Computed values

Crystal	Space group	System	Method	Remark	Result	expt.
CdNiCl4	C2/m	+2.4% uniaxial strain along [010], other dimensions held	PBE0	-	highest spin magnetic moment among all atomic sites 1.710 μ_B	-
SrNiGe	Pnma, no. 62	-	PBE	-	lattice parameter a 5.738 Å; lattice parameter b 4.191 Å; cell length c 11.40 Å	a = 5.727, b = 4.174, c = 11.4 Å (293 K, diffraction, on the paper's own axes)
CoRuSi4	P4/mmm, no. 123	-	SevenNet-0 (machine-learned potential)	without LO-TO splitting	highest phonon wavenumber at q = 0 (without LO–TO splitting) 344 cm^-1	-
matlockite-type BaFCl	P4/nmm, no. 129	-	PBE	-	calculated energy band gap 5.44 eV	-
MgHgZnS3	P3m1, no. 156	-	PET-MAD-S 1.6 (machine-learned potential)	-	ΔH_f -0.79 eV atom⁻¹	-
TlGaS2	P-6m2, no. 187	-	r²SCAN+D3(BJ)	-	reciprocal of the direction-averaged inverse hole effective mass 0.352 m_e	-
In2GaAl2P5	R3m	+1% biaxial strain in the (10-10) plane, other dimensions held	PBEsol	-	calculated energy band gap 0.95 eV	-
NbSnSSe3	P3m1	-	rev-vdW-DF2	-	ΔH_f -0.51 eV atom⁻¹	-
InCuO	C2/c	at 4 GPa	r2SCAN	-	N(E) within ~0.4 eV of E_F 0.179 states/eV per atom	-
Cs2PNO6	Pm, no. 6	(100) plane strained biaxially by +2%, remaining dimensions unchanged	PBEsol	-	electron effective mass 1.00 m_e	-
ordered Si0.125Ge0.875	P3m1, no. 156	ε = -4.5% along [0001], all other strain components zero	PBEsol	-	avg. NN distance r_NN 2.388 Å; shortest Si–neighbor distance in the first coordination shell 2.341 Å; maximum first-shell Si–neighbour separation r_max 2.403 Å	-
CdO	P42/mnm, no. 136	-	PET-MAD-S 1.6 (machine-learned potential)	-	volume per atom 16.9 A^3/atom	CdO (Fm-3m): volume = 12.94 Å³/atom (diffraction)
Li2NiMn3O8	R-3m, no. 166	(0001) plane strained biaxially by -0.5%	r2SCAN	not the ground state	magnetic moment per atom 0.79 Bohr magnetons per atom	unstrained LiNi0.5Mn1.5O4 (cation-ordered cubic spinel, P4332): saturation moment per atom = 0.4571 μB (powder, 2 K, VSM magnetization isotherm)
ordered Si2.5Ge0.5N4	Pm, no. 6	+3% uniaxial deformation along [100]	GFN1-xTB (tight binding)	-	total energy per atom referenced to zero strain 6.568 meV per atom; σ (uniaxial, tension positive) 6.193 GPa	-
PtSe2	-	sheet, +0.5% uniaxial strain in its plane, at right angles to a shortest lattice vector	r2SCAN	-	CBM depth below vacuum 4.39 eV	-
Cu3Ge	P-6m2	+0.75% biaxial strain in the (0001) plane	PBE	-	N(E) within ~0.2 eV of E_F 0.294 states/eV per atom; average Fermi velocity 9.840 10⁵ m/s; mean biaxial stress (tension positive) 1.236 GPa	-